[r²SCAN] rock-salt niobium(IV) carbide, +3.6% [110]/[001] shear strain: calculated bandgap energy = 0.00 eV; vs experimental value: unstrained NbC (NaCl type, Fm-3m): band gap 0 eV (a metal, no gap)
[HSE] tetragonal AgCuS4SnZn [I-4, tetragonal]: calculated bandgap energy = 1.14 eV; vs experimental value: AgCuS4SnZn (I-4): band gap 1.57 eV (film, reflectance)
[SCAN] triclinic Ag2BeGeSeTe3 [P1, triclinic], (001) plane strained biaxially by -1.5%: calculated bandgap energy = 0.65 eV
[mBEEF] orthorhombic CGe3Si4 [Amm2, orthorhombic]: calculated bandgap energy = 0.00 eV
[rVV10] monoclinic silicon monoarsenide, pressure: 3 GPa: calculated bandgap energy = 0.59 eV; vs experimental value: SiAs (C2/m) at ambient pressure: band gap 1.45 eV (powder, diffuse reflectance)
[HSE] AgPt3 [Pmmm]: calculated bandgap energy = 0.00 eV
[HSE] triclinic Nb4W [P-1, triclinic]: calculated bandgap energy = 0.00 eV
[GGA-PBEsol] monoclinic Cu3InO6Y2 [C2/m, monoclinic]: calculated bandgap energy = 1.90 eV
[GGA-PBEsol] orthorhombic As2BeSr2 [Cmc2_1, orthorhombic]: calculated bandgap energy = 0.00 eV
[HSE] orthorhombic scandium orthoniobate [Pnc2, orthorhombic], using the AlNbO4 cell parameters: calculated bandgap energy = 4.72 eV; vs experimental value: unstrained ScNbO4 (monoclinic wolframite-type, P2/c): band gap 4.8 eV (powder, UV-vis diffuse reflectance)
[HSE] tetragonal Ba3In2O6 [I4/mmm, tetragonal], +3% [110]/[001] shear strain: calculated bandgap energy = 2.15 eV; vs experimental value: unstrained Ba3In2O6 (tetragonal, I4/mmm): band gap 2.8 eV (powder)
[HSE] orthorhombic PtSi2 [Cmce, orthorhombic], using the NiSi2 cell parameters: calculated bandgap energy = 0.00 eV
[PBEsol+SOC] orthorhombic Ge2TaTi [Pmmm, orthorhombic]: calculated bandgap energy = 0.00 eV
[GAM] orthorhombic ordered Hg0.75Zn0.25Se0.25Te0.75 [Pmm2, orthorhombic], (001) plane strained biaxially by +2.4%: calculated bandgap energy = 0.00 eV
[PBEsol+DMFT] tetragonal CuPd2Zr [I4/mmm, tetragonal], using the ZrPd2Au cell parameters: calculated bandgap energy = 0.00 eV
[HSE] antiperovskite tetramanganese nitride, +0.5% strain applied along the [001] axis: calculated bandgap energy = 0.00 eV